Simulation summary

Task: estimate the LDA result for Pb3SnS4 (Cmmm) (at 6 GPa).
Answer: volume 22.3 Å^3/atom

Task: estimate the PBEsol result for Cs1 S2 Sc1 (P6$_3$/mmc, no. 194).
Answer: volume 24.8 Å^3/atom

Task: estimate the optB88-vdW result for Hf2 S8 Ta1 Zr1 (P3m1, no. 156).
Answer: volume 21.8 Å^3/atom

Task: estimate the PBEsol result for Mo3 Ni4 O16 W1 (C2, no. 5).
Answer: volume 10.3 Å^3/atom

When Fe2O3 (R-3c) is measured, the volume is 10.06 Å³/atom (diffraction).
Task: estimate the r2SCAN result for Fe$_2$O$_3$ (iron sesquioxide) (Ia$\bar{3}$, no. 206).
Answer: volume 10.5 Å^3/atom

Experimentally, Ag1 As1 Ca1 (P-62m) has a volume of 21.32 Å³/atom (diffraction).
Q: What does HSE06 give for Ag1 As1 Ca1 (P$\bar{6}$m2, no. 187)?
A: The volume is 23.3 Å^3/atom.

Q: What does PET-OMat-S (machine-learned potential) give for Ge2 Pb2 S1 Se3 (Cmmm, no. 65)?
A: The volume is 26.1 Å^3/atom.

Task: estimate the PET-MAD-S 1.6 (machine-learned potential) result for BaTiP2 (R-3m).
Answer: volume 22.9 Å^3/atom